crystal  space group  theory  heat of formation [eV/atom]  expt.
ordered Cd0.5Zn0.5As0.5P0.5  P212121, orthorhombic  DFT (r2SCAN)  -0.2  -
Mg2Ni2Al2O9  P-3c1  DFT (r2SCAN)  -2.2  -
Cs3NaMo2O8  P-3m1  r2SCAN+rVV10  -2.3  formation enthalpy = -3000 kJ/mol for Cs3NaMo2O8 (glaserite type, powder, 298.15 K, solution calorimetry in 2 M HNO3)
KCuCl4  I4/mcm  r2SCAN+U+rVV10  -1.0  -
La2Ge2Te  R-3m, rhombohedral  r2SCAN+rVV10  -1.3  -
InPS4  I-4, tetragonal  DFT (r2SCAN)  -0.5  -
CaSi2  I41/amd, tetragonal  DFT (r2SCAN)  -0.4  CaSi2 (R-3m): formation enthalpy = -151.04 kJ/mol
Zr3NbPd2N  Fd-3m  DFT (PBEsol)  -0.9  -
BaCu2Bi2  I4/mmm, tetragonal  r2SCAN+rVV10  -0.3  -
Ni2GaSi2  P63/mmc  DFT (r2SCAN)  -0.4  -
Cs2WO2Cl4  Imm2, orthorhombic  PBE0  -1.8  -
LaSc4S6  C2, monoclinic  r2SCAN+rVV10  -2.2  -
MnCoRhSi  F-43m, cubic  DFT (r2SCAN)  -0.6  -
ZnGa2SnN4  Pc, monoclinic  hybrid DFT (HSE06)  -0.3  -
YAuO2  R-3m  r2SCANh  -2.5  -
Ti6Si2B  P-62m, hexagonal  DFT (r2SCAN)  -0.7  -